We ran r²SCAN+rVV10 on Ge5La3 (space group Fdd2) and found that its volume is 24.8 Å³ per atom.

When Fe3Te (space group P4/nmm) is calculated with r²SCAN+rVV10, the formation energy is 0.08 eV per atom.

We ran HSE06 hybrid DFT on lithium scandium tetrafluoride (LiScF4) (space group I41/a) and found that its computed band gap is 8.84 eV.

When As2FeV (space group P21/m) is calculated with r2SCAN meta-GGA, the formation energy is -0.35 eV per atom.

We ran r²SCAN+U on dimanganese silicate (Mn2SiO4) (space group Fddd) and found that its density is 4.25 g/cm³. In experiments on Mn2SiO4 (tephroite (olivine type), Pnma), the density is 4.1545 g/cm³ (298 K, X-ray density, X-ray diffraction).

We ran HSE06 hybrid DFT on Be2H7La (space group Pa-3) and found that its computed band gap is 4.41 eV.

When defect chalcopyrite ZnGa2Te4 (space group I-4) is calculated with r2SCAN meta-GGA, the density is 5.51 g/cm³, the energy above competing phases is -16 meV/atom and the cohesive energy is 2.79 eV/atom. In the lab, it shows a density of 5.67 g/cm³ (defect chalcopyrite, structure uncertain).

We ran r2SCAN meta-GGA on Ca2O6OsY (space group P21/c) and found that its magnetic moment is 0.00 μB per atom.

We ran DFT (PBE) on cubic perovskite caesium lead triiodide and found that its computed band gap is 1.48 eV.

We ran r²SCAN+U on grattarolaite (Fe3O7P) and found that its density is 4.03 g/cm³ and its energy above competing phases is 6 meV/atom. Measurements on it find a density of 4.06 g/cm³ (single crystal, 298 K, X-ray diffraction).

We ran r²SCAN+U+rVV10 on Mn4AsBr5 (space group I41/a) and found that its density is 3.94 g/cm³ and its energy above competing phases is 57 meV/atom.

We ran HSE06 hybrid DFT on ErCl3 (space group P63/mcm) (remark: 4f levels left out) and found that its computed least direct gap is 4.83 eV.

We ran r2SCAN meta-GGA on CaO6RhTe (space group P312) and found that its formation energy is -1.61 eV per atom.

We ran r2SCAN meta-GGA on Th2ZrS6 (space group P-62m) and found that its bulk modulus is 117 GPa.

When arsenic dioxide (AsO2) (space group C2/c) is calculated with r²SCANh, the volume is 10.3 Å³ per atom. Measurements on AsO2 (Pnma) find a volume of 13.63 Å³/atom (diffraction).

When Ga2LaRh3 (space group P6/mmm) (element: La) is calculated with PBEsol, harmonic, the lowest optical phonon at Γ (negative if imaginary) by PBEsol is 22 cm⁻¹, the highest phonon at Γ without the LO shift by PBEsol is 291 cm⁻¹, the lowest phonon among the waves that double the cell (negative if imaginary) by PBEsol is -25 cm⁻¹, the most imaginary phonon (negative, or 0 if there is none) by PBEsol is -25 cm⁻¹ and the top of the phonon spectrum by PBEsol is 320 cm⁻¹.

When AuMnPd (space group Cmmm) is calculated with r2SCAN meta-GGA, the largest atomic moment is 4.20 μB, the magnetisation is 0.00 T, the size of the spin polarisation at Fermi level is 0.0 % and the lead of parallel spins over the best other order is -96 meV per magnetic atom.

When CsFeLiS2 (space group C2/m) is calculated with r2SCAN meta-GGA, the magnetic moment is 0.00 μB per atom.

We ran r²SCAN+U on Al3CrO6 (space group R-3c) and found that its largest atomic moment is 2.39 μB, its magnetisation is 0.00 T and its lead of parallel spins over the best other order is -30 meV per magnetic atom.

When LuTl3Zr4 (space group I4/mcm) is calculated with r2SCAN meta-GGA, the computed band gap is 0.00 eV.

We ran r2SCAN meta-GGA on Y2PtC (space group R-3m) and found that its magnetic moment is 0.00 μB per atom.

We ran DD-r²SCANH on AlB4NO6 (space group P63mc) and found that its computed band gap is 11.57 eV.

When Na2Pt3Tl2 (space group P6/mmm) is calculated with r2SCAN meta-GGA, the magnetic moment is 0.00 μB per atom.

We ran HSE06 hybrid DFT on CsTiO2 (space group P1) and found that its volume is 19.6 Å³ per atom.